SrY2O4 in Cmcm by MACE-MPA-0+D3(BJ) (machine-learned potential) => polycrystalline shear modulus in the Voigt-Reuss-Hill approximation 60.97 GPa, Hill-averaged Young's modulus 157.2 GPa, Hill-averaged Poisson ratio 0.289 [experiment: SrY2O4 (Pnma): shear modulus = 64 GPa (polycrystal, 99% dense, ultrasonic pulse-echo); SrY2O4 (orthorhombic, Pnma): Young's modulus = 162 GPa]
RhMo2Ta3 in P4/mmm by MACE-MPA-0 (machine-learned potential) => polycrystalline shear modulus in the Voigt-Reuss-Hill approximation 91.65 GPa, Hill-averaged Young's modulus 245.2 GPa, c11 417.5 GPa, c12 177.9 GPa, c13 161.2 GPa, c33 427.0 GPa
Sn3In5Au4 in R3m by SevenNet-0 (machine-learned potential) => polycrystalline shear modulus in the Voigt-Reuss-Hill approximation 6.46 GPa, Hill-averaged Young's modulus 18.55 GPa, c11 56.60 GPa, c12 43.55 GPa, c13 44.87 GPa, c33 56.06 GPa
Sn2Hg3RbCsS8 in P1 by DFT (PBEsol) => polycrystalline shear modulus in the Voigt-Reuss-Hill approximation 7.48 GPa, Hill-averaged Young's modulus 19.54 GPa, maximum zone-centre vibrational frequency of the computational cell 343.8 cm^-1, ΔE_mix vs. P-1 Cs2Hg3Sn2S8 and P-1 Rb2Hg3Sn2S8 0.490 meV/atom, Hill-averaged Poisson ratio 0.306, polycrystalline longitudinal sound velocity 2.292 km s⁻¹
Ag2BaSiSe2Te2 in C2 by SevenNet-l3i5 (machine-learned potential) => polycrystalline shear modulus in the Voigt-Reuss-Hill approximation 9.96 GPa, Hill-averaged Young's modulus 26.56 GPa, Hill-averaged Poisson ratio 0.334, polycrystalline longitudinal sound velocity 2.687 km s⁻¹, polycrystalline transverse sound velocity 1.342 km s⁻¹, θD from the mean sound velocity 144.5 K
V5Pd in C2/m by MEAM (force field) (remark: doubtful: it relaxed to a cell whose proportions differ from the given one's by over 8%) => polycrystalline shear modulus in the Voigt-Reuss-Hill approximation 48.23 GPa, Hill-averaged Young's modulus 132.5 GPa, Hill-averaged Poisson ratio 0.374, polycrystalline longitudinal sound velocity 5.808 km s⁻¹, polycrystalline transverse sound velocity 2.607 km s⁻¹, θD from the mean sound velocity 362.5 K
CuLi5O4 in C2/m by SevenNet-0 (machine-learned potential) => polycrystalline shear modulus in the Voigt-Reuss-Hill approximation 34.74 GPa, Hill-averaged Young's modulus 88.37 GPa, Hill-averaged Poisson ratio 0.272, polycrystalline longitudinal sound velocity 6.351 km s⁻¹, polycrystalline transverse sound velocity 3.554 km s⁻¹, θD from the mean sound velocity 550.4 K
MoTi4HfSi4 in P4/m by PET-OMat-S (machine-learned potential) => polycrystalline shear modulus in the Voigt-Reuss-Hill approximation 102.6 GPa, Hill-averaged Young's modulus 251.5 GPa, c11 316.8 GPa, c12 88.40 GPa, c13 91.31 GPa, c33 219.6 GPa
Cu7Ag2 in P-31m by PET-OMat-S (machine-learned potential) => polycrystalline shear modulus in the Voigt-Reuss-Hill approximation 35.05 GPa, Hill-averaged Young's modulus 96.19 GPa, c11 184.8 GPa, c12 104.0 GPa, c13 86.94 GPa, c33 201.8 GPa
MnCo2Ni4Pt in Fmm2 by MACE-MPA-0 (machine-learned potential) => polycrystalline shear modulus in the Voigt-Reuss-Hill approximation 85.55 GPa, Hill-averaged Young's modulus 222.8 GPa, maximum zone-centre vibrational frequency of the computational cell 283.6 cm^-1, ΔE_mix vs. Fmm2 MnCo2Ni5 and Fmm2 MnCo2Pt5 -11.91 meV/atom, Hill-averaged Poisson ratio 0.302, polycrystalline longitudinal sound velocity 5.375 km s⁻¹
Cu6Ni5 in C2/m by EAM (force field) => polycrystalline shear modulus in the Voigt-Reuss-Hill approximation 71.83 GPa, Hill-averaged Young's modulus 182.8 GPa, Hill-averaged Poisson ratio 0.272, polycrystalline longitudinal sound velocity 5.067 km s⁻¹, polycrystalline transverse sound velocity 2.835 km s⁻¹, θD from the mean sound velocity 417.5 K
BiSr4Li4Sb3 in I4mm by PET-MAD-S 1.6 (machine-learned potential) => polycrystalline shear modulus in the Voigt-Reuss-Hill approximation 27.16 GPa, Hill-averaged Young's modulus 64.11 GPa, maximum zone-centre vibrational frequency of the computational cell 350.8 cm^-1, ΔE_mix vs. P4/nmm LiSrBi and P4/nmm LiSrSb 0.827 meV/atom, Hill-averaged Poisson ratio 0.180, polycrystalline longitudinal sound velocity 3.852 km s⁻¹
CdSiPAs in I212121 by DFT (r2SCAN) => polycrystalline shear modulus in the Voigt-Reuss-Hill approximation 38.51 GPa, Hill-averaged Young's modulus 98.80 GPa, Hill-averaged Poisson ratio 0.283, polycrystalline longitudinal sound velocity 5.293 km s⁻¹, polycrystalline transverse sound velocity 2.913 km s⁻¹, θD from the mean sound velocity 342.2 K
La3Ni2Ge2 in Immm by SevenNet-l3i5 (machine-learned potential) => polycrystalline shear modulus in the Voigt-Reuss-Hill approximation 18.77 GPa, Hill-averaged Young's modulus 50.86 GPa, Hill-averaged Poisson ratio 0.355, polycrystalline longitudinal sound velocity 3.513 km s⁻¹, polycrystalline transverse sound velocity 1.667 km s⁻¹, θD from the mean sound velocity 193.9 K
Zn2Ir3Fe in Cmmm by PET-OMat-S (machine-learned potential) => polycrystalline shear modulus in the Voigt-Reuss-Hill approximation 82.02 GPa, Hill-averaged Young's modulus 217.6 GPa, Hill-averaged Poisson ratio 0.327, polycrystalline longitudinal sound velocity 4.561 km s⁻¹, polycrystalline transverse sound velocity 2.315 km s⁻¹, θD from the mean sound velocity 322.0 K
Mg4HgPbSe4Te2 in Cm by DFT (r2SCAN) => polycrystalline shear modulus in the Voigt-Reuss-Hill approximation 11.51 GPa, Hill-averaged Young's modulus 31.58 GPa, ΔE_mix vs. Cmc21 Mg2PbSe2Te and Cmc21 Mg2HgSe2Te 13.66 meV/atom, Hill-averaged Poisson ratio 0.372, polycrystalline longitudinal sound velocity 3.411 km s⁻¹, polycrystalline transverse sound velocity 1.539 km s⁻¹
AlIn2B3P3Sb3 in P31m by PET-OMAD-S (machine-learned potential) => polycrystalline shear modulus in the Voigt-Reuss-Hill approximation 45.75 GPa, Hill-averaged Young's modulus 114.9 GPa, maximum zone-centre vibrational frequency of the computational cell 653.1 cm^-1, ΔE_mix vs. P3m1 InBPSb and P3m1 AlBPSb -2.746 meV/atom, Hill-averaged Poisson ratio 0.256, estimated Vickers hardness (empirical correlation) 6.908 GPa
Zr4Pt2Pd2AlGa3 in Imm2 by PET-OMAD-S (machine-learned potential) => polycrystalline shear modulus in the Voigt-Reuss-Hill approximation 44.67 GPa, Hill-averaged Young's modulus 120.3 GPa, maximum zone-centre vibrational frequency of the computational cell 338.1 cm^-1, ΔE_mix vs. P-6m2 Zr2PtPdGa2 and P-6m2 Zr2PtPdAl2 -5.102 meV/atom, Hill-averaged Poisson ratio 0.346, polycrystalline longitudinal sound velocity 4.373 km s⁻¹
ScKTeS in C2/m by DFT (r2SCAN) (remark: doubtful: the cells may differ in a second way, such as a distortion that only some of them made, so their differences needn't come from the stated change) => polycrystalline shear modulus in the Voigt-Reuss-Hill approximation 15.80 GPa, Hill-averaged Young's modulus 40.98 GPa
ZnInAsSe in R3m by DFT (PBEsol) => polycrystalline shear modulus in the Voigt-Reuss-Hill approximation 25.93 GPa, Hill-averaged Young's modulus 67.65 GPa, c11 97.61 GPa, c12 40.28 GPa, c13 34.27 GPa, c33 105.7 GPa
Ta2AlScO8 in Cmmm by MACE-MPA-0 (machine-learned potential) => polycrystalline shear modulus in the Voigt-Reuss-Hill approximation 96.76 GPa, Hill-averaged Young's modulus 248.2 GPa, Hill-averaged Poisson ratio 0.283, polycrystalline longitudinal sound velocity 6.847 km s⁻¹, polycrystalline transverse sound velocity 3.769 km s⁻¹, θD from the mean sound velocity 555.5 K
PdVS2 in P-6m2 by PET-OMAD-S (machine-learned potential) => polycrystalline shear modulus in the Voigt-Reuss-Hill approximation 47.12 GPa, Hill-averaged Young's modulus 125.0 GPa, c11 151.3 GPa, c12 65.51 GPa, c13 80.21 GPa, c33 456.0 GPa
Ni2La3Si3 in Cmcm by MACE-MPA-0 (machine-learned potential) => polycrystalline shear modulus in the Voigt-Reuss-Hill approximation 27.62 GPa, Hill-averaged Young's modulus 72.10 GPa, Hill-averaged Poisson ratio 0.305, polycrystalline longitudinal sound velocity 4.113 km s⁻¹, polycrystalline transverse sound velocity 2.177 km s⁻¹, θD from the mean sound velocity 258.4 K
Mo4CrW3Mn4Al4 in P-43m by SevenNet-0 (machine-learned potential) (remark: not the ground state) => polycrystalline shear modulus in the Voigt-Reuss-Hill approximation 44.63 GPa, Hill-averaged Young's modulus 123.9 GPa, maximum zone-centre vibrational frequency of the computational cell 317.3 cm^-1, ΔE_mix vs. F-43m MoCrMnAl and F-43m MoWMnAl -5.771 meV/atom, Hill-averaged Poisson ratio 0.388, polycrystalline longitudinal sound velocity 5.050 km s⁻¹